Simulation summary

Q: What does DFT (r2SCAN) give for Nb2Mn [I4/mmm, no. 139]?
A: The mean atomic volume is 15.6 A^3/atom.

Task: estimate the DFT (r2SCAN) result for VCo [Cmmm, no. 65] (NSP calculation).
Answer: mean atomic volume 11.4 A^3/atom

In the lab, CuScS2 (P3m1) shows a volume of 18.40 Å³/atom (diffraction).
Task: estimate the r²SCAN+rVV10 result for CuScS2 [P3m1, no. 156].
Answer: mean atomic volume 17.9 A^3/atom

Experimentally, HgSe (F-43m) has a volume of 28.15 Å³/atom (diffraction).
Q: What does r²SCAN+rVV10 give for wurtzite HgSe [P63mc, no. 186]?
A: The mean atomic volume is 29.0 A^3/atom.

Task: estimate the DFT (r2SCAN) result for ZnAlBS4 [I-4, no. 82].
Answer: mean atomic volume 18.7 A^3/atom

Q: What does r²SCAN+rVV10 give for Sn5Se6 [C2/m, no. 12]?
A: The mean atomic volume is 27.2 A^3/atom.

Task: estimate the DFT (r2SCAN) result for Sc3MgCu4 [R-3m, no. 166].
Answer: mean atomic volume 16.5 A^3/atom

Q: What does r²SCAN+rVV10 give for ZrTaSe4 [P2/m, no. 10]?
A: The mean atomic volume is 23.6 A^3/atom.

Q: What does r²SCAN+U give for SrV3O8 [C2/m, no. 12]?
A: The mean atomic volume is 14.1 A^3/atom.

Task: estimate the DFT (r2SCAN) result for Zr2Ni17 [R-3m].
Answer: mean atomic volume 11.7 A^3/atom

Q: What does DFT (r2SCAN) give for SrRu2O6 [P-31m, no. 162]?
A: The mean atomic volume is 13.8 A^3/atom.

Q: What does hybrid DFT (HSE06) give for K2CoPt2S4 [Fmmm]?
A: The mean atomic volume is 23.8 A^3/atom.

Task: estimate the hybrid DFT (HSE06) result for Ca2MnF6 [P-3m1, no. 164].
Answer: mean atomic volume 12.9 A^3/atom

In the lab, ZrTe (P-6m2) shows a volume of 23.68 Å³/atom (diffraction).
Q: What does DFT (r2SCAN) give for ZrTe [P-6m2]?
A: The mean atomic volume is 24.3 A^3/atom.

Task: estimate the DFT (r2SCAN) result for Ti2NbTl [P4/mmm].
Answer: mean atomic volume 18.5 A^3/atom

Task: estimate the DFT (r2SCAN) result for Ti3Mn2Hg [P4/mmm, no. 123].
Answer: mean atomic volume 16.1 A^3/atom

Q: What does DFT (r2SCAN) give for ZnIn2SnN4 [I-42m, no. 121]?
A: The mean atomic volume is 14.5 A^3/atom.

Experiment gives MgF2 (P42/mnm) a volume of 10.87 Å³/atom (diffraction).
Task: estimate the DFT (r2SCAN) result for rutile MgF2 [P42/mnm, no. 136].
Answer: mean atomic volume 10.8 A^3/atom

Q: What does r²SCAN+U give for Na2MgMnO4 [P2/c, no. 13]?
A: The mean atomic volume is 10.1 A^3/atom.

Task: estimate the hybrid DFT (HSE06) result for LaYO2(O2) [Cm, no. 8].
Answer: mean atomic volume 14.1 A^3/atom

Task: estimate the DFT (r2SCAN) result for Y2MnFeO6 [P21/c, no. 14].
Answer: mean atomic volume 11.2 A^3/atom

Q: What does hybrid DFT (HSE06) give for Cr2Ta2O11 [R-3m, no. 166]?
A: The mean atomic volume is 16.1 A^3/atom.

Q: What does DFT (r2SCAN) give for CoAuSe4 [P2/m]?
A: The mean atomic volume is 20.9 A^3/atom.

Q: What does r²SCAN+U give for Sr2PbO4-type Mn2GeO4?
A: The mean atomic volume is 10.3 A^3/atom.